DFT results

Q: What does PBEsol give for InGaPAs (P3m1, trigonal) (remark: without LO-TO splitting)?
A: The highest Γ-point phonon frequency is 317 cm-1.

Task: estimate the PBE+SOC result for gallium monophosphide.
Answer: cell volume per atom 21 Å³/atom
When GaP (F-43m) is measured, the volume is 20.24 Å³/atom (diffraction).